As<sub>4</sub>S<sub>5</sub> [#4] by PET-OMAD-S+D3(BJ) (machine-learned potential) -> average volume per atom 21.8 Å³ per atom; vs measured: As4S5 (P21/m): volume = 25.16 Å³/atom (diffraction)
Nb<sub>2</sub>TiYGe<sub>2</sub> [#99], fixed YScNb<sub>2</sub>Ge<sub>2</sub> cell by SCAN -> electronic DOS in a window of about ±0.2 eV centered on the Fermi energy 0.839 states/eV per atom
Ni2CuAl4 [I4/mmm] by r2SCAN -> average volume per atom 13.5 Å³ per atom
ScRhNiCd [F-43m] by PET-OMat-S (machine-learned potential) -> G<sub>H</sub> 38.21 GPa, polycrystalline Young's modulus (Hill) 104.0 GPa, C<sub>11</sub> 147.8 GPa, C<sub>12</sub> 113.3 GPa, C<sub>44</sub> 64.58 GPa, isotropic Poisson ratio (VRH) 0.361
Al<sub>2</sub>In<sub>2</sub>SbAs<sub>3</sub> [#115], -0.75% [001] uniaxial strain by MACE-MPA-0 (machine-learned potential) -> lowest ω<sub>opt</sub>(Γ) (< 0 if imaginary) 43.42 cm-1
HgPb<sub>3</sub>Se<sub>2</sub>Te<sub>2</sub> [#160] by WC -> calculated band gap 0.54 eV
HgMgS<sub>2</sub> [#166], +1% biaxial strain parallel to (0001) by PBEsol (remark: without LO-TO splitting) -> highest phonon wavenumber at q = 0 (without LO–TO splitting) 380 cm-1
2H-SiC [P63mc], +1% uniaxial strain along [11-20] by PBEsol -> average volume per atom 10.4 Å³ per atom; vs measured: unstrained SiC (P63mc): volume = 10.34 Å³/atom (diffraction)